According to DFT-PBEsol, L12 Cu3Pt (remark: without LO-TO splitting) has a highest-frequency Γ mode without LO–TO splitting of 243 cm-1.
At the rev-vdW-DF2 level, hexagonal BaCaPH (P63mc) (remark: without LO-TO splitting) shows a highest-frequency Γ mode without LO–TO splitting of 899 cm-1.
At the DFT-PBEsol level, CsTlO2 (R-3m) (-2.25% biaxial strain in the (0001) plane) (remark: without LO-TO splitting) shows a highest-frequency Γ mode without LO–TO splitting of 419 cm-1.
At the rVV10 level, galena (PbS) (Fm-3m) (remark: without LO-TO splitting) shows a highest-frequency Γ mode without LO–TO splitting of 62 cm-1. As measured, it has a highest zone-centre phonon of 65 cm⁻¹ (at 300 K).
According to DFT (r2SCAN), MgCd2Te3 (Cmc21) (-2.25% uniaxial strain along [001]) (remark: without LO-TO splitting) has a highest-frequency Γ mode without LO–TO splitting of 251 cm-1.
According to DFT (r2SCAN), InAl2B2N5 (Imm2) (+1.5% uniaxial strain along [001]) (remark: without LO-TO splitting) has a highest-frequency Γ mode without LO–TO splitting of 941 cm-1.
At the vdW-DF-cx level, cubic Cs2NaGaF6 (Fm-3m) (remark: without LO-TO splitting) shows a highest-frequency Γ mode without LO–TO splitting of 483 cm-1.
According to DFT (r2SCAN), orthorhombic NbTaAl2 (Cmmm) (remark: without LO-TO splitting) has a highest-frequency Γ mode without LO–TO splitting of 335 cm-1.
At the hybrid DFT (HSE06) level, Mg3Cd2HgTe6 (P3m1) (remark: without LO-TO splitting) shows a highest-frequency Γ mode without LO–TO splitting of 275 cm-1.
According to rVV10, YZnNS (R-3m) (remark: without LO-TO splitting) has a highest-frequency Γ mode without LO–TO splitting of 414 cm-1.
At the hybrid DFT (HSE06) level, Sr2Mg3O5 (Immm) (+1.6% uniaxial strain along [001]) (remark: without LO-TO splitting) shows a highest-frequency Γ mode without LO–TO splitting of 589 cm-1.
At the PET-MAD-S 1.6+D3(BJ) (machine-learned potential) level, orthorhombic YSO (Cmce) (remark: without LO-TO splitting) shows a highest-frequency Γ mode without LO–TO splitting of 575 cm-1.
According to r2SCAN+rVV10, h-BN (P63/mmc) (+4.5% shear strain between [0001] and [1-100]) (remark: doubtful: the differences between the cells may be largely numerical noise or rounding; without LO-TO splitting) has a highest-frequency Γ mode without LO–TO splitting of 1370 cm-1. Experiment gives unstrained BN (hexagonal, AA' stacking, P63/mmc) a highest zone-centre phonon of 1367 cm⁻¹ (infrared spectroscopy).
According to DFT (r2SCAN), orthorhombic Hg4ZnS4Te (Imm2) (remark: without LO-TO splitting) has a highest-frequency Γ mode without LO–TO splitting of 269 cm-1.
According to DFT-PBEsol, tetragonal SnGe7C2 (I-4m2) (remark: without LO-TO splitting) has a highest-frequency Γ mode without LO–TO splitting of 494 cm-1.
According to DFT-PBEsol, tetragonal Y3Au2In (P4/mmm) ((100)-plane biaxial strain: -1%) (remark: without LO-TO splitting) has a highest-frequency Γ mode without LO–TO splitting of 170 cm-1.
At the DFT-PBEsol level, orthorhombic Sc4AsSe3 (Cmmm) ((001)-plane biaxial strain: +2%) (remark: without LO-TO splitting) shows a highest-frequency Γ mode without LO–TO splitting of 263 cm-1.
At the MACE-MPA-0 (machine-learned potential) level, TiTaMg2 (P4/mmm) (remark: without LO-TO splitting) shows a highest-frequency Γ mode without LO–TO splitting of 209 cm-1.
According to PET-MAD-S 1.6 (machine-learned potential), HfZr4 (Immm) (remark: without LO-TO splitting) has a highest-frequency Γ mode without LO–TO splitting of 177 cm-1.
At the hybrid DFT (HSE06) level, tetragonal Mn4C5 (I4/m) (remark: without LO-TO splitting) shows a highest-frequency Γ mode without LO–TO splitting of 602 cm-1.
According to DFT (r2SCAN), tetragonal SrHfPdAs2 (I-4m2) (using the SrHfNiAs2 cell parameters) (remark: without LO-TO splitting) has a highest-frequency Γ mode without LO–TO splitting of 222 cm-1.
At the DFT-PBEsol level, TiO2 (Pna21) (remark: without LO-TO splitting) shows a highest-frequency Γ mode without LO–TO splitting of 995 cm-1. Experiment gives TiO2 (rutile, P42/mnm) a highest zone-centre phonon of 826 cm⁻¹ (single crystal, B2g mode).
At the SOGGA11 level, hexagonal LaScZn4 (P6/mmm) (remark: without LO-TO splitting) shows a highest-frequency Γ mode without LO–TO splitting of 269 cm-1.
According to SevenNet-l3i5 (machine-learned potential), orthorhombic TiPd martensite (sheared by +1.12% between the [001] and [100] axes) (remark: without LO-TO splitting) has a highest-frequency Γ mode without LO–TO splitting of 197 cm-1.